First-principles data

With rev-vdW-DF2, we obtain for the (010) facet of In₂GaP₂As [Imm2] (t_film = 18.4 Å) an ionization energy of 5.08 eV. Calculations on the (112̄0) facet of GeS [R3m] (t_film = 7.5 Å) with PBE yield an ionization energy of 4.97 eV. Experiment gives GeS (orthorhombic (GeS-type, Pnma)) an ionisation energy of 5.7 eV (photoemission). With HSE06@PBE, we obtain for the (001) facet of m-HfO₂ (t_film = 5.2 Å) an ionization energy of 8.39 eV. With HSE06@PBE, we obtain for a sheet of δ-GaSe [P63mc] (2 layers) an ionization energy of 5.86 eV. As measured, GaSe (P-6m2) has an ionisation energy of 5.4 eV (ultraviolet photoemission in ultrahigh vacuum). With PBE, we obtain for the (010) facet of Bi₄PO₄Cl [C2/m] (t_film = 7.8 Å) an ionization energy of 4.53 eV. With AM05, we obtain for the (11-20) surface of GaBNP [R3m] (9.6 Å film) an ionization energy of 5.02 eV. With PBEsol, we obtain for a neutral tellurium vacancy in a sheet of WSeTe (36 atoms/cell) (remark: doubtful) an ionization energy of 5.32 eV. With HSE06, we obtain for a sheet of MgZnAsCl [P3m1] (1 layer) (remark: doubtful) an ionization energy of 3.28 eV.